First-principles data

| Crystal | Symmetry | System | Method | Remark | Result | experiment |
|---|---|---|---|---|---|---|
| VPtNi | Imm2, no. 44 | - | DFT-PBE | - | density of states within about 0.2 eV of the Fermi level 0.838 states/eV per atom; mean Fermi velocity 3.463 10⁵ m/s | - |
| Nb$_{3}$CN$_{2}$ | Amm2, no. 38 | (010) surface, film 9.1 angstroms in thickness | DFT-r2SCAN | - | mean distance to the nearest neighbour 2.049 Å; distance between the film's outermost nuclei 8.169 Å; shortest distance between two atoms 1.978 Å | - |
| Ga2Al3Sb5 | Cm | (11-20) surface, 4.3 Å film | DFT-PBEsol | - | computed band gap 1.26 eV | - |
| SnGeO$_{4}$ | P2$_{1}$/c, no. 14 | (010) surface, film 7.0 angstroms in thickness | PW91 | - | electron affinity 6.28 eV | - |
| Ca2GaSn | Amm2 | (010) surface, 4.5 Å film | DFT (LDA) | doubtful: it includes the strain energy of another functional's geometry | surface energy 0.88 J/m² | - |
| Mg$_{2}$SSe | R$\bar{3}$m, no. 166 | neutral magnesium monovacancy (VMg), 28 atoms per supercell, pure elements as reference | PET-OMat-S (machine-learned potential) | - | formation energy 4.04 eV | - |
| Ga$_{2}$TeSe | R3m, no. 160 | 2D form, 2-layer stack | PBE+D3(BJ) | - | mean distance to the nearest neighbour 2.513 Å; height between the outermost atoms 13.02 Å; mean spacing of the layers 8.121 Å | - |
| TiNbAl$_{6}$ | C2/m, no. 12 | aluminum-site zinc (ZnAl) (next to 8 Al, 1 Nb and 3 Ti), 1/18 substitution | DFT-PBE | doubtful: it includes the strain energy of another functional's geometry | substitution energy 0.50 eV | - |
| chalcopyrite magnesium silicon nitride | - | (110) surface, film 8.1 angstroms in thickness | PBE0@PBE | - | computed band gap 4.56 eV | bulk MgSiN2 (wurtzite-type superstructure, orthorhombic, Pna21): band gap = 5.6 eV (powder, X-ray absorption and emission spectroscopy) |
| S | P3121 | - | PBE+D3(BJ) | - | volume 23.8 Å³ per atom | S (Fddd): volume = 25.52 Å³/atom (diffraction) |
| NaAuTe | P6$_{3}$/mmc, no. 194 | (11$\bar{2}$0) surface, film 9.4 angstroms in thickness | PBE+D4 | - | electron affinity 3.18 eV | - |
| BaNi$_{2}$PAs | I4mm, no. 107 | (100) surface, film 4.0 angstroms in thickness | DFT-PBEsol | - | surface energy 0.85 J/m² | - |
| Zn$_{2}$CdS$_{3}$ | Cmc2$_{1}$, no. 36 | - | DFT-PBE | - | formation energy -0.74 eV per atom | - |
| Y4As2S3 | P-6m2 | - | DFT-PBEsol | - | formation energy -1.65 eV per atom | - |
| BeGeAs2 | R3m | (11-20) surface, 5.7 Å film | DFT (LDA) | - | work function 5.52 eV | - |
| CuPt-ordered Ga$_{2}$AsSb | - | (11$\bar{2}$0) surface, film 10.4 angstroms in thickness | DFT-PBEsol | - | ionization energy 4.68 eV | - |